Crystal; Space group; Case; Method; Remark; Result; expt.
ordered Sr0.5Ba0.5F2; No. 123; -; DFT-PBEsol; -; volume 17.7 Å³/atom; -
La2TiGaO6; No. 148; -; DFT-PBEsol; -; volume 11.9 Å³/atom; -
Ba4BiAsSb2O12; No. 139; ε_[001] = +2%, uniaxial; DFT-PBEsol; -; "lattice constant a 5.880 Å; lattice constant c 17.24 Å; density 7.070 g/cm³; mean distance to the nearest neighbour 2.185 Å; shortest distance from Ba to its first shell of neighbours 2.945 Å; longest distance from Ba to its first shell of neighbours 3.036 Å"; -
h-BN; P63/mmc; +0.75% uniaxial strain along [1-100]; rVV10; -; mean transverse strain -0.050 %; -
Ga4As3P; P-43m; on the lattice of In4As3P; DFT-PBE; -; "mean distance to the nearest neighbour 2.631 Å; mean distance from the Ga site to its 4 nearest neighbours 2.654 Å"; -
VWS2Se2; -; 2D sheet, at the lattice parameters of NbWS2Se2; rSCAN; -; work function 5.81 eV; -
InNbC2; No. 186; (0001) in-plane biaxial strain of -4.5%, no out-of-plane cell relaxation; GLLB-SC; -; calculated band gap 0.91 eV; -
GaAl4As5; I-4; on the lattice of GaAl4P5; DFT-PBE; doubtful; mean electron effective mass 0.31 m_e; -
ZrN; No. 194; initial structure: P-3m1; optB86b-vdW; -; formation energy -1.94 eV/atom; ZrN (B1, Fm-3m): formation enthalpy -368.4 kJ/mol
hcp Ir; -; -; DFT-PBEsol; -; volume 14.1 Å³/atom; Ir (Fm-3m): volume 14.15 Å³/atom (diffraction)
KCsClI; No. 123; -; DFT-PBEsol; -; "lattice constant a 5.142 Å; lattice constant c 6.856 Å; density 3.063 g/cm³; mean distance to the nearest neighbour 3.428 Å; shortest distance from Cl to its first shell of neighbours 3.428 Å; longest distance from Cl to its first shell of neighbours 3.636 Å"; -
NbTi2Al6; C222; -; PET-OMat-S (machine-learned potential); -; volume 16.9 Å³/atom; -
NaCuO; No. 139; -; DFT-PBEsol; -; hole mass (harmonic mean over directions) 3.350 m_e; -
Sn3PtS6Se2; No. 8; at 3 gigapascals; PET-MAD-S 1.6+D3(BJ) (machine-learned potential); -; volume 21.0 Å³/atom; -
K2TaSbO6; P4/mmm; -; DFT-PBEsol; -; calculated smallest direct gap 1.359 eV; -
InGaAl4P6; C222; +1.5% uniaxial strain along [010], other dimensions held; HSE06@PBE; -; calculated smallest direct gap 2.262 eV; -